Calculations on Co3Sn2S2 (space group R-3m) with optB88-vdW yield a volume of 15.8 Å³/atom. Measurements on it find a volume of 15.54 Å³/atom (diffraction). Calculations on CsCl-type TiFe with HSE06 yield a magnetic moment of 0.32 μB/atom. Calculations on EuIG (Eu$_3$Fe$_5$O$_{12}$) with r²SCAN+rVV10 yield a formation energy of -2.36 eV/atom. Calculations on Heusler Ni$_2$TaAl with optB86b-vdW yield a formation energy of -0.47 eV/atom. With LDA, we obtain for cubic BaSnO$_3$ a static dielectric constant of 21.0. As measured, it has a static permittivity of 18 (cubic perovskite). Calculations on Zr$_2$Co (space group I4/mcm) with vdW-DF-cx yield a spin moment of Zr of 0.00 μB and a spin moment of Co of 0.00 μB. With HSEsol, we obtain for CuF (space group F-43m) a volume of 13.6 Å³/atom. Calculations on Cu3Au-type PdCu$_3$ with revTPSS yield a formation energy of -0.09 eV/atom. With r²SCAN with independent particles and HSE06's gap, where absorption reaches 1 per μm, we obtain for marcasite RuP$_2$ (geometry optimized with r2SCAN) (remark: by direct transitions alone, 0.74 eV above the indirect gap) a computed optical gap of 1.79 eV. When it is measured, the optical gap is 0.8 eV (298 K). Calculations on chalcopyrite AgAlSe2 (space group I-42d) (on the r2SCAN structure) with LAK yield a computed least direct gap of 2.20 eV. Measurements on AgAlSe2 (I-42d) find a band gap of 2.55 eV. With r2SCAN, we obtain for K$_2$CuGa$_3$Se$_6$ (space group C2/c) a formation energy of -0.96 eV/atom. With B3LYP, we obtain for chalcopyrite ZnGeP2 (space group I-42d) an electronic permittivity of 9.94. In the lab, it shows an electronic permittivity of 10.07 (chalcopyrite). With r²SCAN+D4, we obtain for Ba$_2$TbNbO$_6$ (space group I4/m) a static dielectric constant of 41.9. Measurements on Ba(Tb0.5Nb0.5)O3 (alloy, perovskite) find a static permittivity of 39 (ceramic, at microwave frequencies). With HSE06+D3, we obtain for CdCr$_2$S$_4$ thiospinel (remark: D3 may have made this false; of the electrons alone, at long wavelengths) a refractive index of 2.71 and a birefringence of 0.000. Measurements on it find a refractive index of 2.84 (polycrystal, at 10000 nm, hot-pressed). With revPBE+D3, we obtain for stage-1 RbC$_8$ a volume of 13.3 Å³/atom. Calculations on chalcopyrite AgInSe2 (space group I-42d) (on the r2SCAN+rVV10 structure) with HSE06 with spin-orbit coupling yield a computed least direct gap of 0.87 eV. Experiment gives it a band gap of 1.2 eV (powder, optical band gap). With HSEsol, we obtain for Ca(OH)$_2$ (space group P$\bar{3}$m1) (remark: without LO-TO splitting) a highest zone-center phonon of 3843 cm-1. Measurements on it find a highest zone-centre phonon of 3637 cm⁻¹ (portlandite, powder, FTIR). With B3LYP, we obtain for CsCl-type CsBr a computed least direct gap of 5.62 eV. When it is measured, the band gap is 7.3 eV. Calculations on monoclinic Ba$_2$TiO$_4$ with r2SCAN yield a formation energy of -3.29 eV/atom. In experiments on it, the formation enthalpy is -2243 kJ/mol. Calculations on demicheleite-(Cl) (BiSCl) (space group Pnma) with HSE06, corrected for spin-orbit coupling (remark: it relaxed far from the starting structure) yield a computed band gap of 1.95 eV. Measurements on it find a band gap of 1.89 eV (experimental value quoted from Springer Materials). Calculations on BaSO4 (space group Pnma) with r²SCANh yield a volume of 14.4 Å³/atom. In the lab, it shows a volume of 14.44 Å³/atom (293 K, diffraction). With MS2, we obtain for rutile SnO$_2$ a bulk modulus of 186 GPa. Measurements on it find a bulk modulus of 218 GPa (rutile, K' assumed 7). Calculations on L12 CoPt$_3$ with r²SCAN+rVV10 yield a lattice constant a of 3.856 Å. In experiments on it, a = 3.831 Å (ordered Cu3Au type). Calculations on rock-salt YSb (space group Fm-3m) with PBEsol, at 300 K with vibrations, on the crystal relaxed again in that yield a volume of 28.9 Å³/atom. In the lab, YSb (Fm-3m) shows a volume of 29.28 Å³/atom (diffraction).